- NbLiO3 in C2/m: DFT (PBE) calculated energy gap 3.65 eV; vs experiment: NbLiO3 (R3c): band gap 3.97 eV (optical absorption edge)
- WTiLi2O6 in R3, uniaxial [0001] strain of +2.4%: hybrid DFT (HSE06) calculated energy gap 4.26 eV
- InAl3N4 in Cm: DFT (PBEsol) calculated energy gap 2.21 eV
- perovskite GaYO3 in Pnma: DFT (r2SCAN) calculated energy gap 4.73 eV
- Bi2LaLi3 in P-3m1, biaxially strained by -2% in the (0001) plane: DFT (PBEsol) (remark: doubtful: the gap is so narrow that the bands may be crossed or inverted) calculated energy gap 0.02 eV
- Hg3CdTe4 in P-4m2: DFT-LDA calculated energy gap 0.00 eV
- GaInSe2, 2D sheet: hybrid DFT (HSE06) calculated energy gap 2.26 eV
- Al2Ga6NP7 in Pm: PBE+D3(BJ) calculated energy gap 0.74 eV